rSCAN run on PbSi3CGe3 in P3m1, No. 156 finished: electronic DOS in a window of about ±0.2 eV centered on the Fermi energy = 0.070 states/eV per atom
PET-OMat-S (machine-learned potential) run on Nb2CrFe3 in P63/mmc, No. 194 finished: modulus of rigidity (Hill average) = 66.77 GPa, isotropic Young's modulus in the Voigt–Reuss–Hill (VRH) scheme = 175.9 GPa, elastic constant C11 = 281.3 GPa, elastic constant C12 = 133.9 GPa, elastic constant C13 = 95.02 GPa, elastic constant C33 = 243.4 GPa
DFT (r2SCAN) run on Y2SnC in P63/mmc, No. 194 finished: elastic constant C33 = 173.7 GPa, elastic constant C44 = 53.93 GPa, polycrystalline Poisson's ratio ν (Hill average) = 0.232, longitudinal sound speed in the polycrystalline material = 5.252 km s⁻¹, polycrystalline shear wave velocity = 3.103 km s⁻¹, θD^el = 362.6 K
DFT (r2SCAN) run on CdTiN2 in P3m1, No. 156 finished: enthalpy of formation = -0.75 eV atom⁻¹
DFT-PBEsol run on Sr3PtIn3Sn2 in P-62m, No. 189 finished: enthalpy of formation = -0.64 eV atom⁻¹
SCC-DFTB+LJ (tight binding) run on C18H12 in C2/c, at 1.5 GPa (remark: doubtful) finished: hole conductivity effective mass (directional harmonic mean) = 7.000 m_0
OFR2 run on Hf4ZrSe8Te2 in P3m1, No. 156, under 8 GPa pressure finished: electronic DOS in a window of about ±0.4 eV centered on the Fermi energy = 0.197 states/eV per atom
SOGGA run on VMo2PtSe8 in P2/m finished: net spin moment = 0.10 μ_B/atom
DFT (r2SCAN) run on Y2TaNbSn2 in P-4m2, +1.5% shear strain between [110] and [001] finished: average nearest-neighbor distance = 2.973 Å, smallest first-neighbour distance of tantalum = 2.929 Å, distance from Ta to its farthest first-shell neighbor = 2.989 Å
DFT (r2SCAN) run on GdPdSn in P-62m, No. 189 finished: volume = 22.1 Å^3/atom; vs measured: GdPdSn (Pnma): volume 22.08 Å³/atom (diffraction)
DFT (r2SCAN) run on SnSi5C6 in R3, No. 146, -2% strain applied along the [0001] axis finished: hole conductivity effective mass (directional harmonic mean) = 0.754 m_0, strain energy Es = 7.212 meV atom⁻¹, uniaxial stress (tension positive) = -10.33 GPa
rVV10 run on VSn3S7Se in P3m1, No. 156, under biaxial strain of -1% in the (0001) plane finished: cell parameter a = 3.650 Å, cell length c = 23.37 Å, density = 4.376 g/cc, average nearest-neighbor distance = 2.574 Å, smallest first-neighbour distance of tin = 2.596 Å, distance from Sn to its farthest first-shell neighbor = 2.705 Å